- Ca5Zr3F22 (space group P21212): an optimally tuned hybrid with spin-orbit coupling calculated band gap 10.85 eV
- orthorhombic Pb2PtO6 (lead platinum oxide) (space group Pnnm, no. 58): DFT-HSE06 calculated band gap 0.96 eV
- tetragonal CuHg2GaSe4 (copper mercury gallium selenide) (space group I-42m, no. 121): r2SCAN+rVV10 calculated band gap 0.00 eV
- cubic ordered MgTe0.75Se0.25 (space group P-43m, no. 215): r2SCAN+rVV10 calculated band gap 2.69 eV
- orthorhombic GaOF (space group Pmn21, no. 31): DFT-HSE06 calculated band gap 4.11 eV
- orthorhombic KCuZrSe3 (potassium copper zirconium selenide) (space group Cmcm, no. 63): DFT-HSE06 calculated band gap 1.01 eV; vs expt.: band gap = 0.9 eV (powder, diffuse reflectance)
- monoclinic RbAlTi3O8 (rubidium aluminum titanium oxide) (space group Cm, no. 8): DFT-HSE06 calculated band gap 4.26 eV
- monoclinic Ba6BiP3 (barium bismuth phosphide) (space group P21/m, no. 11): DFT-HSE06 calculated band gap 0.97 eV